At the BEEF-vdW level, ordered Cd0.25Hg0.5Zn0.25Te [Amm2] shows a ΔEf of -0.2 eV atom⁻¹. According to HSEsol, Rb2VI3F [Immm] (on the lattice of K2VI3F) has a largest on-site spin moment of 2.386 μB. According to LDA, In6P3As2Sb [P3m1] has a volume of 27 Å³/atom. At the LDA level, ScMnFeCo3 [R3m] (remark: doubtful: it includes the strain energy of another functional's geometry) shows a ΔEf of 0.0 eV atom⁻¹. According to r²SCAN, Y3Pd2Al [P4/mmm] has a volume of 22 Å³/atom. At the PET-OMat-S (machine-learned potential) level, Zn3S2Se [I-4m2] (-0.5% (100) biaxial strain) shows a volume of 21 Å³/atom. According to PET-OMat-S (machine-learned potential), Fe2CoGe [F-43m] has a volume of 12 Å³/atom. According to r²SCAN, HfTiW [Imma] (remark: doubtful) has an electrical resistivity at 300 K of 106 μΩ cm. At the WC level, Ga2AlAsSb2 [Imm2] shows an electron effective mass m* of 0.04 m0. According to HSE06, SrMg5Te6 [C2/m] (remark: without LO-TO splitting) has an ω_max(Γ) of 271 cm-1. According to r²SCAN, BaZn2InSn [I-4m2] has a density ρ of 6.596 g/cc, a mean nearest-neighbour distance of 2.855 Å, a unit cell dimension a of 4.641 Å, a lattice constant c of 11.72 Å and a ⟨dNN⟩ (Zn site, 5-fold coordination) of 2.792 Å. According to LDA, fct CoPt has a volume of 13 Å³/atom. When it is measured, the volume is 13.34 Å³/atom (diffraction).